DFT results

We ran PBEsol on TaNb₃As₂P₂ (Pmm2, No. 25) and found that its volume is 16 Å3/atom.

We ran LDA on lithium magnesium borate (C2/c, No. 15) and found that its volume is 9 Å3/atom.

We ran PET-OMat-S (machine-learned potential) on NbGa₂ (I4/mmm, No. 139) (at a pressure of 9 GPa) and found that its volume is 16 Å3/atom.

We ran GFN1-xTB (tight binding) on Si₈C₇Ge (P3m1, No. 156) (at a pressure of 1 GPa) and found that its volume is 13 Å3/atom.

We ran PET-OMat-S (machine-learned potential) on Hf₃Nb₃C₂N₄ (C2/m, No. 12) (C2/m chemical order, 50% hetero-pairs) and found that its volume is 12 Å3/atom.

When Hf2ZrTiO8 (P-42m) (-2.4% biaxial strain in the (001) plane) is calculated with r2SCAN, the volume is 10 Å3/atom.

When boron phosphide (P6₃/mmc, No. 194) (-0.5% [11̄00] uniaxial strain) is calculated with vdW-DF-cx, the volume is 16 Å3/atom. Measurements on unstrained BP (F-43m) find a volume of 11.68 Å³/atom (diffraction).

We ran revPBE on MgPb (Pmma, No. 51) and found that its volume is 27 Å3/atom.